Calculated properties

- Sc2Fe2GeSiB in Cm: r2SCAN ΔH_f -0.5 eV per atom
- RbNa2Np3S8 in Cm: r2SCAN+rVV10 ΔH_f -1.6 eV per atom
- BaCuGa3 intermetallic in Cmcm, No. 63: r2SCAN ΔH_f -0.4 eV per atom
- cesium rubidium potassium hydride (Cs2RbK3H6) in C2/m, No. 12: r2SCAN+rVV10 ΔH_f -0.3 eV per atom
- 19H-silicon carbide: r2SCAN ΔH_f -0.3 eV per atom; vs measured: SiC (F-43m): formation enthalpy -73.1 kJ/mol (give or take 0.033, at 298 K)
- C10H12N4O5S2Zn in C2/c: r2SCAN+rVV10 ΔH_f -0.4 eV per atom
- Ti2Pd2InBi intermetallic in I-42d, No. 122: r2SCAN ΔH_f -0.5 eV per atom
- rubidium potassium mercury bromide (RbKHgBr4) in P21/m, No. 11: r2SCAN+rVV10 ΔH_f -1.4 eV per atom